Simulation summary

Experiment gives unstrained V5B2Si (I4/mcm) a volume of 11.38 Å³/atom (diffraction).
Task: estimate the DFT (r2SCAN) result for V5B2Si T2 phase (under uniaxial strain of +2% in the [001] direction).
Answer: volume 11 Å³/atom

Task: estimate the PET-OMAD-S (machine-learned potential) result for InAlPAs (Pmm2).
Answer: volume 24 Å³/atom